{"compound": "tetragonal Pb₄Ga₄GeS₁₂", "space_group": "P4̄2₁c", "method": "vdW-DF3-opt2", "V/N [A^3/atom]": 23.5, "experiment": "volume = 23.43 Å³/atom (293 K, diffraction)"}
{"compound": "B2 YMg", "space_group": "Pm3̄m", "method": "r²SCAN0", "elastic tensor component C33 [GPa]": 61.8, "elastic tensor component C44 [GPa]": 49.2, "elastic tensor component C66 [GPa]": 49.2, "experiment": "C44 = 39 GPa"}
{"compound": "hexagonal RbSc(SeO₃)₂", "space_group": "P6₃mc", "method": "optB88-vdW", "length of lattice vector a [Å]": 5.670, "lattice constant c [Å]": 11.845, "experiment": "a = 5.593, c = 12.233 Å (298 K, diffraction)"}
{"compound": "body-centered cubic Ba", "method": "BEEF-vdW", "modulus of elasticity in shear (isotropic) [GPa]": 5.71, "orientation-averaged Young's modulus [GPa]": 14.1, "aggregate Poisson's ratio": 0.233, "elastic tensor component C11 [GPa]": 11.9, "elastic tensor component C12 [GPa]": 7.2, "elastic tensor component C13 [GPa]": 7.2, "experiment": "shear modulus = 4.9 GPa (bcc), Young's modulus = 13 GPa (bcc), Poisson's ratio = 0.28 (A2, 298 K), C11 = 12.6 GPa (single crystal), C12 = 8 GPa (single crystal)"}
{"compound": "B20 PdGa", "method": "rVV10", "P-wave velocity [km s⁻¹]": 4.37, "S-wave velocity V_S [km s⁻¹]": 2.20, "Debye temperature T_D [K]": 294}
{"compound": "bismuthinite (Bi₂S₃)", "method": "PET-OMat (a learned potential that was trained on PBE), at its own relaxed structure and not DFT's", "E_form [eV/atom]": -0.33, "experiment": "formation enthalpy = -143.1 kJ/mol (bismuthinite)"}
{"compound": "orthorhombic Na₂Ga₂GeS₆", "space_group": "Fdd2", "system": "geometry optimized with r2SCAN", "method": "DD-RSH-CAM with spin-orbit coupling", "calculated energy band gap [eV]": 4.84, "experiment": "band gap = 3.1 eV"}
{"compound": "orthorhombic InI", "space_group": "Cmcm", "method": "BEEF-vdW", "E_form [eV/atom]": -0.56, "experiment": "formation enthalpy = -116.3 kJ/mol, or -0.6027 eV/atom (298 K)"}
{"compound": "cubic perovskite CsPbCl₃", "system": "geometry from r2SCAN plus rVV10 nonlocal correlation", "method": "G₀W₀@r²SCAN", "calculated energy band gap [eV]": 3.84}
{"compound": "ferroelectric LiTaO3", "space_group": "R3c", "method": "vdW-DF2", "V/N [A^3/atom]": 11.2, "experiment": "volume = 10.57 Å³/atom (293 K, diffraction)"}
{"compound": "rhombohedral AsI₃", "space_group": "R3̄", "method": "r²SCAN", "V/N [A^3/atom]": 42.7, "experiment": "volume = 40.19 Å³/atom (diffraction)"}
{"compound": "orthorhombic Tl₂Cu₂SnS₄", "space_group": "Ibam", "method": "rVV10", "length of lattice vector a [Å]": 5.402, "unit cell dimension b [Å]": 11.515, "lattice constant c [Å]": 13.638, "experiment": "a = 5.379, b = 11.268, c = 13.413 Å (175 K, diffraction, on the paper's own axes)"}
{"compound": "Ba2TbNbO6", "space_group": "I4/m", "method": "r²SCAN+rVV10", "remark": "4f levels left out", "calculated energy band gap [eV]": 3.61}
{"compound": "tetragonal ZnBr₂", "space_group": "I4₁/acd", "method": "BEEF-vdW", "V/N [A^3/atom]": 33.8, "experiment": "volume = 29.42 Å³/atom (diffraction)"}
{"compound": "monoclinic K₃Cr₂P₃S₁₂", "space_group": "P2₁/c", "method": "HSE", "remark": "it relaxed far from the starting structure", "calculated energy band gap [eV]": 3.09}
{"compound": "alpha-Na₂B₄O₇", "method": "revPBE", "V/N [A^3/atom]": 12.4, "experiment": "volume = 11.34 Å³/atom (298 K, diffraction)"}